First-principles data

According to PBE, the cobalt palladium silicide CoPdSi2 (space group P21) (-1.6% biaxial strain in the (001) plane) has a mean atomic volume of 12.5 Å^3/atom.
According to LDA, GeBi4Te7 (space group P-3m1) has a mean atomic volume of 31.9 Å^3/atom.
According to GFN1-xTB (tight binding), W2Mo2S7Se (space group P3m1) (remark: doubtful: it relaxed to a cell whose proportions differ from the given one's by over 8%) has a mean atomic volume of 17.5 Å^3/atom.
According to RPBE, zinc-blende aluminum nitride has a mean atomic volume of 10.8 Å^3/atom. In the lab, AlN (P63mc) shows a volume of 10.43 Å³/atom (diffraction).
At the PBE level, rhombohedral BTO (at 4 GPa) shows a mean atomic volume of 13.0 Å^3/atom. Experimentally, BaTiO3 (R3m) at ambient pressure has a volume of 12.84 Å³/atom (diffraction).
At the PBEsol level, the magnesium nickel fluoride MgNiF4 (space group Cmmm) shows a mean atomic volume of 10.9 Å^3/atom.
According to MACE-MPA-0 (machine-learned potential), tetragonal SZO (+1.6% uniaxial strain along [001]) has a mean atomic volume of 14.5 Å^3/atom. In experiments on unstrained SrZrO3 (Pnma), the volume is 13.79 Å³/atom (diffraction).
According to PBE+D3(BJ), titanium disulfide (space group P-3m1) (+0.75% uniaxial strain along [11-20]) has a mean atomic volume of 18.0 Å^3/atom. When unstrained TiS2 (P-3m1) is measured, the volume is 18.96 Å³/atom (diffraction).
At the PBEsol level, Ag5FBr4 (space group I4/mmm) shows a mean atomic volume of 22.6 Å^3/atom.
At the r2SCAN level, rock-salt yttrium arsenide shows a mean atomic volume of 24.7 Å^3/atom. When it is measured, the volume is 24.21 Å³/atom (diffraction).
According to PET-MAD-S 1.6 (machine-learned potential), Ta3VS10 (space group P-4) has a mean atomic volume of 23.0 Å^3/atom.
According to PET-OMat-S (machine-learned potential), ordered CdS0.5Se0.5 (space group R3m) has a mean atomic volume of 28.0 Å^3/atom.
According to PBEsol, the lead zirconium titanium oxide Pb3ZrTi2O9 (space group Cmmm) (at 7.5 GPa) has a mean atomic volume of 12.3 Å^3/atom.
According to PBE+U, LiErV3O8 (space group P3m1) has a mean atomic volume of 11.4 Å^3/atom.
At the PET-MAD-S 1.6 (machine-learned potential) level, the scandium niobium hydride ScNbH2 (space group Pmmm) (+3.6% biaxial strain in the (100) plane) shows a mean atomic volume of 12.3 Å^3/atom.
At the LDA level, theta-TaN (space group P-6m2) shows a mean atomic volume of 10.4 Å^3/atom. Experiment gives it a volume of 10.78 Å³/atom (diffraction).